Crystal & Symmetry & Theory & Calculated band gap [eV] & experiment \\
\hline
Sr2Mn2N3 & C2/c & GGA-PBE & 0.21 & - \\
Li₄SiO₄ & No. 8 & HSE & 7.15 & - \\
MoNiAs & P-62m & GGA-PBE & 0.00 & - \\
Ca₃As₄ & No. 72 & r²SCAN & 0.20 & - \\
double perovskite Ba₂InNbO₆ & - & GW (G₀W₀@r2SCAN) & 5.47 & - \\
Tl3PbNbO5 & Cm & HSE & 2.25 & - \\
KNa₂P & No. 194 & r2SCAN+rVV10 & 0.57 & - \\
Ca₃BN₃ & No. 123 & HSE & 1.33 & - \\
Al(HF₂)F₂ & No. 12 & HSE & 10.16 & - \\
SrY₂S₄ & No. 63 & HSE & 2.28 & SrY2S4 (orthorhombic, Pnma): band gap = 3.1 eV \\
Cl₂·H₂O & No. 82 & r2SCAN+D4 & 3.20 & - \\
KTi(SO4)2 & C2/m & r2SCAN+U & 1.97 & - \\
β-TeO₃ & - & HSE & 2.93 & band gap = 3.25 eV (VF3-type rhombohedral (phase I, beta-TeO3), powder) \\
BaHgBr2 & Fm-3m & HSE & 3.21 & - \\
LaAsP4 & P-1 & HSE & 0.23 & - \\
TaIr₇ & No. 123 & r²SCAN & 0.00 & - \\